Simulation summary

* Sr₃B₂O₆ (space group R3̄c), Ge-on-B substitution, 1 in 8: DFT (PBEsol) net spin moment of the cell 1 μB, largest spin moment on one atom 0.117 μB
* cadmoselite (CdSe), Nb-on-Cd substitution, 12.5% Nb: GAM (remark: doubtful: the moment doesn't fit the electron count, so bands are partly filled on this k-mesh) net spin moment of the cell 2.594 μB, largest spin moment on one atom 1.696 μB
* Ni₂HfGe₂ (space group I4/mmm): DFT (PBEsol) lowest optical phonon at the zone centre (negative if imaginary) 102.2 cm⁻¹
* Ca₃CrN₃(001) surface (space group Cmcm), 5.0 Å film: HSE06 hybrid DFT ionization potential 3.48 eV
* GaSb, Zr-on-Ga substitution, 1 in 16: TASK net spin moment of the cell 1.001 μB, largest spin moment on one atom 0.677 μB
* InGa₄AlP₆ (space group Pmm2), B-on-Ga substitution (site 2 of 4), 1 in 8: AM05 (remark: doubtful: it includes the strain energy of another functional's geometry) substitution energy 1.18 eV
* wurtz-stannite Cu₂CdSiS₄, Ge-on-Cu substitution, 1 in 8: HSE06 hybrid DFT calculated widest gap near the Fermi level 1.191 eV, calculated gap between filled and empty levels 0.710 eV, net spin moment of the cell 1 μB, largest spin moment on one atom 0.314 μB [experiment: undoped Cu2CdSiS4 (Pmn21): band gap = 2.52 eV (powder, UV/Vis/NIR diffuse reflectance)]
* TaWMoSe₆ (space group Cm), 2D sheet, 2 layers: HSE06+D3(BJ) density of states within about 0.2 eV of the Fermi level 0.329 states/eV per atom
* GeS₂(100) surface (space group Fdd2), 11.9 Å film: WC (remark: doubtful: the cells may differ in a second way, such as a distortion that only some of them made, so their differences needn't come from the stated change) calculated band gap 1.71 eV [experiment: bulk GeS2 (phase not stated): band gap = 3.4 eV]
* SrPdP (space group P2₁3): BLYP density of states within about 0.4 eV of the Fermi level 0.395 states/eV per atom
* PtPdTe₃Se, neutral vacancy on the Se sublattice in a sheet, 24-atom cell: HSE06 hybrid DFT (remark: doubtful) work function 5.55 eV
* Pt₂Sn(100) surface (space group I4/mmm), 9.8 Å film: r2SCAN+SOC (remark: doubtful: it includes the strain energy of another functional's geometry) surface energy 1.42 J/m2
* PdAg₂(001) surface (space group Pnma), 4.5 Å film: BEEF-vdW calculated band gap 0.00 eV
* Cu₃O₂F₂(010) surface (space group P2₁/c), 12.0 Å film: MS-B86bl magnetic moment 0.43 μB/atom
* VZrCN (space group R3̄m), neutral vacancy on the C sublattice, 32-atom cell, from the pure elements: HSE06 hybrid DFT (remark: doubtful: it includes the strain energy of another functional's geometry) formation energy 0.16 eV
* SiO₂ (space group P6₃22), Pb-on-Si substitution, 1 in 12: HSE06 hybrid DFT substitution energy 7.98 eV
* BaRhTeO6, (11-20) film, about 8 Å thick (on the ordered crystal's own axes): r2SCAN meta-GGA work function 5.26 eV
* CuSiAsS (space group R3m): PET-OMAD-S (machine-learned potential) elastic constant C44 30.90 GPa, Poisson's ratio (Hill average) 0.301, longitudinal speed of sound in a polycrystal 5.487 km/s, transverse speed of sound in a polycrystal 2.927 km/s, elastic Debye temperature 366.6 K
* La₂Ni₄AsPN₂ (space group Amm2): DFT (PBEsol) density of states within about 0.4 eV of the Fermi level 0.668 states/eV per atom, energy of mixing from LaNi2AsN and LaNi2PN in the Cmcm structure -0.370 meV/atom
* PdAg₅Sn₂ (space group P3m1), neutral vacancy on the Pd sublattice, 32-atom cell: HSE06 hybrid DFT density of states within about 0.4 eV of the Fermi level 0.290 states/eV per atom
* cubic CaSiO₃ perovskite (space group Pm3̄m): MACE-MPA-0 (machine-learned potential) longitudinal speed of sound in a polycrystal 10.46 km/s, transverse speed of sound in a polycrystal 6.416 km/s, elastic Debye temperature 1001 K [experiment: CaSiO3 (wollastonite, P-1): longitudinal speed of sound = 7.48 km/s, transverse speed of sound = 4.26 km/s, Debye temperature = 594 K (from elastic constants)]
* ordered Cu₂MgSi₀.₅Ge₀.₅Se₄ (space group Amm2): HSE06 hybrid DFT formation energy -0.66 eV/atom
* Sc₄Te₄Se (space group C2/m), P-on-Te substitution (5-fold site), 1 in 12: DFT-LDA (remark: doubtful: it includes the strain energy of another functional's geometry) substitution energy -0.09 eV
* TiPt₇ (space group C2/m): SOGGA11 density of states within about 0.4 eV of the Fermi level 0.823 states/eV per atom
* MnCu₂O₅ (space group C2/m), neutral antisite Cu on the Mn sublattice, 32-atom cell, from the pure elements: DFT (PBEsol) formation energy 6.19 eV
* Sr₂Cu₂HfSe₅(010) surface (space group C2/m), 4.0 Å film: DFT (PBEsol) surface energy 0.46 J/m2
* HfTaCN (space group R-3m), (11-20) surface, 4.8 Å film: HSE06 hybrid DFT (remark: doubtful: it includes the strain energy of another functional's geometry) surface energy 3.29 J/m2
* Nb3VAs4Te4 (space group C2): PET-OMat-S (machine-learned potential) bulk modulus 84 GPa
* Ta₂Nb₄Si₅ (space group C2/c), neutral vacancy on the Si sublattice (next to 5 Nb, 3 Si and 2 Ta), 44-atom cell, from the pure elements: r2SCAN meta-GGA formation energy 2.26 eV
* GaAl₂N₃(100) surface (space group I4̄m2), 9.4 Å film: HISS ionization potential 6.90 eV
* TiCoAl (space group P6₃/mmc): SevenNet-l3i5 (machine-learned potential) (remark: without LO-TO splitting) highest zone-center phonon 415 cm-1
* YCuTe₂ (space group P2/m), P-on-Te substitution (next to 2 Cu), 1 in 16: r2SCAN+SOC (remark: doubtful: it includes the strain energy of another functional's geometry) substitution energy 0.56 eV